First-principles data

Crystal & Symmetry & Case & experiment & Theory & Computed minimum direct energy gap [eV] \\
\hline
(101̄0)-oriented 2H-gallium(III) phosphide surface & - & d_slab = 13.5 Å & GaP (P63mc): band gap 2.19 eV (nanostructure, film, 10 K, photoluminescence excitation) & HSE06@PBE & 2.277 \\
elemental silicon (Si) & - & (001) facet, H-terminated 5.4 Å slab & bulk Si (Fd-3m): smallest direct gap 3.4 eV (300 K) & HSE06@PBE & 2.745 \\
(010)-oriented ScGaAlN₃ surface & Imm2, #44 & d_slab = 6.6 Å & - & HSE & 3.040 \\
boron nitride (BN) & P6̄m2, #187 & two-dimensional crystal, layer number N = 1 & BN (hexagonal layered, P63/mmc): smallest direct gap 6.36 eV (film, 300 K, photocurrent excitation spectroscopy) & HSE06@PBE & 6.126 \\
WMoO₆ & Pmn2₁, #31 & - & - & rev-vdW-DF2 & 2.172 \\
(110)-oriented GeSiO₄ surface & C222₁, #20 & d_slab = 10.1 Å & - & PBE+D3 & 3.884 \\
hafnium dioxide (HfO₂) & - & (100) surface slab, around 9 angstroms thick, outermost hafnium swapped out for zirconium & - & HSE & 4.471 \\
Sc2O3 & P-3m1 & (11-20) surface, 10.1 Å film & bulk Sc2O3 (Ia-3): band gap 6.0 eV (approximate) & HSE & 4.384 \\
columbite titania & - & - & TiO2 (anatase, I41/amd): smallest direct gap 3.98 eV (experiment quoted from earlier work) & PBE0 & 5.034 \\
antimony(III) sulfide (Sb₂S₃) & C2/m, #12 & two-dimensional crystal, 2-layer & bulk Sb2S3 (Pnma): smallest direct gap 1.72 eV (single crystal, direct, optical absorption) & HSE06@PBE & 1.710 \\
SrCO3 & Pnma & (110) surface, 8.4 Å film & - & PBE0@PBE & 5.598 \\
InGaMgO4 & R3m & - & - & HSE & 3.875 \\
NaYAsBr & R3m & (11-20) surface, 8.2 Å film & - & HSE06@PBE & 2.357 \\
(112̄0)-oriented CdZn₄Se₅ surface & R3m, #160 & d_slab = 8.2 Å & Cd0.2Zn0.8Se (alloy, zincblende, F-43m): band gap 2.37 eV (film, 300 K, spectroscopic ellipsometry) & r²SCAN & 2.135 \\
silicon dioxide (SiO₂) & Cc, #9 & - & SiO2 (P42/mnm): optical gap 8.75 eV (single crystal, 290 K, optical absorption threshold) & LDA & 5.347 \\
Ta2O5 & Cmmm & - & Ta2O5 (Amm2): band gap 4.0 eV (powder, diffuse reflectance) & optB88-vdW & 2.899 \\